{"compound": "Ag3 Mg1 Y4", "space_group": "Pmmm, orthorhombic", "method": "r²SCAN", "absorption cross section per unit volume of a small sphere in water from 400 to 700 nm [μm²/μm³]": 28, "absorption cross section per unit volume of a small sphere in water from 700 to 1350 nm [μm²/μm³]": 8.2}
{"compound": "PdAl2", "space_group": "Pnma", "method": "r²SCAN", "absorption cross section per unit volume of a small sphere in water from 400 to 700 nm [μm²/μm³]": 10, "absorption cross section per unit volume of a small sphere in water from 700 to 1350 nm [μm²/μm³]": 4.3}
{"compound": "NaPb2OsO6", "space_group": "P21/c", "method": "r²SCAN", "DOS at the Fermi level [per eV per atom]": 0.28}
{"compound": "CuMnF6", "space_group": "P-1", "method": "r2SCAN+U", "number of electrons in occupied 3d states per Cu atom": 9.0, "occupied Cu 3d band centre relative to the VBM [eV]": -3.00, "number of electrons in occupied 3d states per Mn atom": 4.6, "occupied Mn 3d band centre relative to the VBM [eV]": -4.24, "number of electrons in occupied 2p states per F atom": 5.6, "occupied F 2p band centre relative to the VBM [eV]": -2.98}
{"compound": "B10 Dy3 Ni19", "space_group": "C2/m, monoclinic", "method": "r²SCAN", "DOS at the Fermi level [per eV per atom]": 0.52}
{"compound": "Ag2 S4 Sb1 Y1", "space_group": "P2/m, monoclinic", "system": "121Sb Mössbauer parameters", "method": "r²SCAN", "δIS (Sb, rel. to InSb) [mm/s]": -8.37, "electric quadrupole interaction parameter eQV_zz for antimony [mm/s]": -0.50, "main component Vzz of the EFG tensor at Sb [×10²¹ V/m²]": 1.14, "Sb-site field-gradient asymmetry parameter": 0.88}
{"compound": "Au2 Ga1 In1 O6", "space_group": "C2/c, monoclinic", "method": "r²SCAN", "average Bader charge of Au [e]": 1.22, "average Bader charge of In [e]": 1.98, "average Bader charge of Ga [e]": 2.00, "average Bader charge of O [e]": -1.07}
{"compound": "Ga1 La1 N1 Ni1", "space_group": "P4/nmm, tetragonal", "method": "r²SCAN", "main component Vzz of the EFG tensor at La [×10²¹ V/m²]": 1.58, "La-site field-gradient asymmetry parameter": 0.00, "La quadrupolar coupling constant CQ (absolute value) [MHz]": 7.86, "highest La NQR frequency [MHz]": 1.69, "main component Vzz of the EFG tensor at Ni [×10²¹ V/m²]": -0.35, "Ni-site field-gradient asymmetry parameter": 0.00}
{"compound": "Li1 Se6 Ti3", "space_group": "P-3m1, trigonal", "method": "r2SCAN+rVV10", "main component Vzz of the EFG tensor at Li [×10²¹ V/m²]": -0.03}
{"compound": "Au2 Mg1 Mn1", "space_group": "P4/mmm, tetragonal", "method": "r²SCAN", "modulus of the Mn atomic spin moment with SO coupling [μ_B]": 4.20}
{"compound": "C14H4N2O8Pb2", "space_group": "C2/c", "method": "r2SCAN+rVV10", "elastic modulus c11 [GPa]": 34.4, "elastic modulus c12 [GPa]": 28.0, "elastic modulus c13 [GPa]": 14.5, "elastic modulus c22 [GPa]": 40.7, "elastic modulus c23 [GPa]": 21.8, "elastic modulus c33 [GPa]": 34.7}
{"compound": "MgSbF5", "space_group": "P21/c", "method": "r²SCAN", "hole effective mass at 7° from the c axis [m_0]": 1.4, "mh* (∥ b) [m_0]": 9.4, "hole effective mass at 7 degrees from the direction perpendicular to the bc plane [m_0]": 9.9}
{"compound": "Na2 O8 Pt3", "space_group": "C2/m, monoclinic", "method": "r²SCAN", "formation enthalpy [eV atom⁻¹]": -0.89}
{"compound": "Bi2 Cr1 Se6 Tl3", "space_group": "C2/m, monoclinic", "method": "r2SCAN+rVV10", "number of electrons in occupied 6s states per Tl atom": 1.9, "occupied Tl 6s band centre relative to the VBM [eV]": -5.06, "number of electrons in occupied 6p states per Tl atom": 1.0, "number of electrons in occupied 6s states per Bi atom": 2.0, "occupied Bi 6s band centre relative to the VBM [eV]": -10.56, "number of electrons in occupied 6p states per Bi atom": 2.3}
{"compound": "Co1 Li8 N3", "space_group": "C2/m, monoclinic", "method": "r²SCAN", "electron effective mass along b [m_0]": 0.17, "electron effective mass me* at 9° from a [m_0]": 0.37, "electron effective mass in a direction tilted 9 degrees from the perpendicular to the ab plane [m_0]": 0.40}
{"compound": "Ir2 Y2 Zn1", "space_group": "Immm, orthorhombic", "method": "r²SCAN", "volume per atom [Å3/atom]": 19.9}
{"compound": "Ca2 Ge3 Rh4 Zn1", "space_group": "P-4m2, tetragonal", "method": "r²SCAN", "spectral width of the hyperbolic regime [eV]": 0.00, "average imaginary part of the interband relative permittivity (800–2500 nm)": 42}
{"compound": "Cl8 K2 Pb1 U1", "space_group": "P2/m, monoclinic", "method": "r2SCAN+U shifted to the HSE06 gap", "long-wavelength refractive index": 1.68, "electronic part of the relative permittivity (εel)": 2.83, "refractive index at 589 nm": 1.72, "static electronic birefringence": 0.085, "Δn at 589 nm": 0.094, "νd": 30}
{"compound": "Co1 Se4 V1", "space_group": "Cm, monoclinic", "method": "r2SCAN+rVV10", "shear modulus [GPa]": 24.6, "Young's modulus [GPa]": 62.8, "negative ratio of transverse to axial strain": 0.28, "density ρ [g/cm³]": 6.11, "bulk modulus of elasticity [GPa]": 36.4, "universal elastic anisotropy index": 5.4}
{"compound": "F11 Sr1 Zr2", "space_group": "Ibam, orthorhombic", "method": "r²SCAN", "shortest Zr–F bond length [Å]": 2.00, "shortest Sr–F bond length [Å]": 2.49}
{"compound": "C2 Ge1 Ta3", "space_group": "P63/mmc, hexagonal", "method": "r²SCAN", "absorptive part of the interband relative permittivity at 0.5 eV": 82, "absorptive part of the interband relative permittivity at 0.75 eV": 96, "absorptive part of the interband relative permittivity at 1 eV": 65, "absorptive part of the interband relative permittivity at 1.25 eV": 34, "absorptive part of the interband relative permittivity at 1.5 eV": 26, "absorptive part of the interband relative permittivity at 2 eV": 22}
{"compound": "Ca4MgPd3", "space_group": "I4/mcm", "method": "r²SCAN", "partial DOS of Ca 3d states at EF per eV and Ca atom": 0.35, "partial DOS of Pd 4d states at EF per eV and Pd atom": 0.096}
{"compound": "Ag2Zn", "space_group": "C2/c", "method": "r²SCAN", "number of electrons in occupied 4d states per Ag atom": 9.9, "Ag 4d-band center vs. EF (occupied states) [eV]": -5.12, "number of electrons in occupied 3d states per Zn atom": 10, "Zn 3d-band center vs. EF (occupied states) [eV]": -7.71}
{"compound": "NiIrGa2", "space_group": "P4/mmm", "method": "r²SCAN", "bulk elastic modulus [GPa]": 205}
{"compound": "Cs2 O14 Te2 U3", "space_group": "P-1, triclinic", "method": "r²SCAN", "volume per atom [Å3/atom]": 19.7, "lab value": "volume 19.02 Å³/atom (diffraction)"}
{"compound": "Ca1 Cu1 Sc1 Te3", "space_group": "Pnma, orthorhombic", "method": "r2SCAN+rVV10", "electron effective mass along b [m_0]": 0.31, "electron effective mass along [100] [m_0]": 1.2, "electron effective mass me* along the c direction [m_0]": 3.1}
{"compound": "Mo1 Ru2", "space_group": "P63/mmc, hexagonal", "method": "r²SCAN", "reflectance at 450 nm [%]": 69, "reflectance at 550 nm [%]": 71, "reflectance at 633 nm [%]": 71, "reflectance at 650 nm [%]": 71}
{"compound": "Mg5 Pd1", "space_group": "P-62m, hexagonal", "method": "r²SCAN", "CIE L*": 91, "redness (a*)": -1, "yellowness (b*)": 0.00, "CIE 1976 a,b chroma": 1}
{"compound": "Pt2 Rh1 Sc3", "space_group": "Cmmm, orthorhombic", "method": "r²SCAN", "spectral width of the hyperbolic regime [eV]": 0.00, "average imaginary part of the interband relative permittivity (800–2500 nm)": 15}
{"compound": "As3 P1 S4 Sc8", "space_group": "R-3m, rhombohedral", "method": "r²SCAN", "main component Vzz of the EFG tensor at As [×10²¹ V/m²]": 0.45, "As-site field-gradient asymmetry parameter": 0.43, "As quadrupolar coupling constant CQ (absolute value) [MHz]": 3.40, "highest As NQR frequency [MHz]": 1.75, "main component Vzz of the EFG tensor at P [×10²¹ V/m²]": 0.36, "P-site field-gradient asymmetry parameter": 0.00}
{"compound": "Fe2 Pt3 Rh3", "space_group": "Pmmm, orthorhombic", "method": "r²SCAN", "spontaneous magnetization [T]": 0.91, "P(EF) [%]": 22}
{"compound": "Sr3PoO6", "space_group": "P21/c", "method": "r²SCAN", "DOS effective mass md* of the conduction band [m_0]": 1.0, "300 K effective density of conduction-band states NC [per cm³]": 2.6e+19, "E_CB2 − E_CB1 [eV]": 0.00, "effective hole mass [m_0]": 4.6, "valence band DOS mass [m_0]": 10, "effective density of states in the valence band at 300 K [per cm³]": 8.1e+20}